Calculated properties

Calculations on NaIF2 (space group R-3m) with HSE06@PBE yield a calculated smallest direct gap of 4.138 eV. With PET-OMat-S (machine-learned potential), we obtain for InGaSb<sub>2</sub> (space group P3m1) (-2% (0001) biaxial strain) an E<sub>strain</sub> of 7.375 meV/atom and a ⟨σ<sub>∥</sub>⟩ (tension positive) of -1.858 GPa. Calculations on MgI2 (space group R-3m) with SevenNet-l3i5+D3(BJ) (machine-learned potential) yield a volume per atom of 33.9 Å³/atom. In the lab, MgI2 (P-3m1) shows a volume of 34.18 Å³/atom (150 K, diffraction). Calculations on akimotoite (MgSiO<sub>3</sub>) (space group R-3) with GGA-PBEsol yield an elastic stiffness c33 of 348.0 GPa and an elastic stiffness c44 of 100.7 GPa. Experiment gives it a C33 of 382 GPa (ilmenite, single crystal) and a C44 of 106 GPa (ilmenite, single crystal). Calculations on Sn<sub>5</sub>MgO<sub>6</sub> (space group P4mm) with SevenNet-0+D3(BJ) (machine-learned potential) yield a ΔE<sub>f</sub> of -1.53 eV per atom. With GGA-PBE, we obtain for CaSrSn2O6 (space group P4/mmm) (at 3 GPa) (remark: doubtful) a harmonic mean of the directional hole effective masses of 1.029 m_e. With LDA, we obtain for Sn<sub>2</sub>Cu<sub>3</sub>Ni<sub>3</sub> (space group R3m) (at p = 6 GPa) a N(E) within ~0.2 eV of E<sub>F</sub> of 0.432 states/eV per atom. Calculations on ZnCdO<sub>2</sub> (space group P3m1) (+4.5% (0001) biaxial strain) with PET-MAD-S 1.6 (machine-learned potential) yield an E<sub>strain</sub> of 21.94 meV/atom and a ⟨σ<sub>∥</sub>⟩ (tension positive) of 5.287 GPa.